Calculations on arsenic replacing selenium (site 3 of 4) in Ti2WMoSe8 in Imm2 (substituted fraction x = 1/16) with rVV10 yield a density of states within about 0.4 eV of the Fermi level of 0.365 states/eV per atom.
Calculations on the (100) HfTi2Ga2 surface in P4/mbm (t_film = 10.8 Å) with rev-vdW-DF2 yield a work function of 4.14 eV.
Calculations on the (110) Fe4Pt3Ni surface in P4/mmm (t_film = 5.6 Å) with PBEsol yield a density of states within about 0.2 eV of the Fermi level of 0.991 states/eV per atom, a spin polarisation near the Fermi level of -55.46 % and a largest spin moment on one atom of 3.192 μB.
Calculations on the (11-20) SrCuBi surface in P63/mmc (t_film = 4.6 Å) with HSE06 yield an ionization energy of 4.08 eV.
In the lab, undoped MgGeO3 (Pbca) shows an optical gap of 5.68 eV (polycrystal, 295 K, diffuse reflectance). Calculations on sulfur replacing oxygen (4-fold site) in CaIrO3-type MgGeO3 (substituted fraction x = 1/18) with r2SCAN+D3(BJ)-ATM yield a theoretical widest gap near the Fermi level of 1.974 eV and a theoretical gap between filled and empty levels of 1.974 eV.
Calculations on Cd substituting for In in InGaSe2 in Pmma (1 in 8) with HSE06+D3(BJ) (remark: doubtful: it includes the strain energy of another functional's geometry) yield a substitution energy of 1.06 eV.
With r2SCAN+D3(BJ), we obtain for lithium replacing platinum in 1T-PtS2 (substituted fraction x = 1/9) (remark: doubtful) a net spin moment of the cell of 0.481 μB and a largest spin moment on one atom of 0.069 μB.
With PBEsol+DMFT, we obtain for a neutral Ni-on-S antisite in Ta3NiS6 in P6322 (40-atom cell) a largest lasting moment of a d shell in the paramagnet of 0.619 μB and a largest instantaneous moment of a d shell of 1.101 μB.
With SOGGA, we obtain for NiPt3Pd8Tl4 in I4/mmm a volume of 15.8 Å³/atom.
Calculations on CoPt3Se6 in R-3 with OFR2 yield a density of states within about 0.4 eV of the Fermi level of 0.460 states/eV per atom.
With r²SCAN, we obtain for the (010) ZnWO4 surface in P21/c (t_film = 9.3 Å) an electron affinity of 4.54 eV.
With HSE06, we obtain for the (110) surface of Sr3Pd2Ge4 in C2/m (7.8 Å film) (remark: doubtful: it includes the strain energy of another functional's geometry) a surface energy of 0.87 J/m2.
Calculations on Sc4N2Se3 in C2/m with PET-OMAD-S (machine-learned potential) yield a volume of 18.5 Å³/atom.
Calculations on the (110) surface of HfZrAg in I4mm (9.0 Å film) with r2SCAN+SOC yield a theoretical band gap of 0.00 eV.
Calculations on nickel replacing iridium in NaPbIrH6 in F-43m (substituted fraction x = 1/4) with B3PW91 yield a theoretical gap between filled and empty levels of 0.000 eV.
With PBEsol, we obtain for the (001) Au4Al surface in P213 (t_film = 10.4 Å) a density of states within about 0.2 eV of the Fermi level of 0.274 states/eV per atom.